Calculations on MnIrO4 (I41md) with r2SCAN yield a formation energy of -1.46 eV/atom.
Calculations on BaSi2-type strontium digermanide with r2SCAN yield a formation energy of -0.56 eV/atom.
Calculations on Ca2Cu7Al3 (P2/m) with r2SCAN yield a formation energy of -0.26 eV/atom.
With r2SCAN+rVV10, we obtain for CaHgZn2Te4 (I-42m) a formation energy of -0.65 eV/atom.
Calculations on Mn2Ni (Pnma) with r2SCAN yield a formation energy of -0.15 eV/atom.
Calculations on Heusler Cu2MnIn with r2SCAN yield a formation energy of -0.06 eV/atom.
With r2SCAN, we obtain for zirconium tin carbide MAX phase a formation energy of -0.88 eV/atom.
Calculations on MgSb2Se4 (Cmc21) with r2SCAN+rVV10 yield a formation energy of -0.63 eV/atom.
Calculations on SrBr2·H2O (Pnma) with r2SCAN+rVV10 yield a formation energy of -1.79 eV/atom. Measurements on it find a formation enthalpy of -246.2 kcal/mol for SrBr2(H2O)1 (single crystal, 298 K).
Calculations on Na3PdIn3O8 (C2/m) with r2SCAN yield a formation energy of -1.56 eV/atom.
With r2SCAN, we obtain for Cd2Zn (Fm-3m) a formation energy of 0.06 eV/atom.
With r2SCAN, we obtain for Dy2Ni2Al (Immm) a formation energy of -0.56 eV/atom.
With r2SCAN, we obtain for RuO2 (P42/mnm) a formation energy of -1.19 eV/atom. In the lab, it shows a formation enthalpy of -313.5 kJ/mol (298.15 K, solid-electrolyte emf with measured heat capacities).
Calculations on AsTe5 (P-3m1) (no spin) with r2SCAN+rVV10 yield a formation energy of 0.08 eV/atom.
Calculations on Sc2SnSe (R-3m) with r2SCAN yield a formation energy of -1.22 eV/atom.
Calculations on Cd2Sn2As3P (C2) with HSE06 yield a formation energy of -0.18 eV/atom.
With r2SCAN+rVV10, we obtain for Sr3(AsO4)2 (tristrontium diarsenate) (R-3m) a formation energy of -2.58 eV/atom. In the lab, Sr3(AsO4)2 (R-3m) shows a formation enthalpy of -2.6446 eV/atom (298 K).
Calculations on Cs2LiBiF6 (Fm-3m) with r2SCAN yield a formation energy of -2.86 eV/atom.
With r2SCAN, we obtain for Ba2CaSi4B2O14 (I-42m) a formation energy of -3.13 eV/atom.
Calculations on B2 CaTl with r2SCAN yield a formation energy of -0.53 eV/atom. In the lab, CaTl (Pm-3m) shows a formation enthalpy of -163.2 kJ/mol.
With r2SCAN+U, we obtain for GaVO3 (P63/mmc) a formation energy of -2.29 eV/atom.
With r2SCAN+rVV10, we obtain for Cd5OS4 (P21) a formation energy of -0.86 eV/atom.
With r2SCAN, we obtain for CaB2C6 (Amm2) a formation energy of -0.21 eV/atom.
With r2SCAN, we obtain for NbCo2Ni (R-3m) a formation energy of -0.12 eV/atom.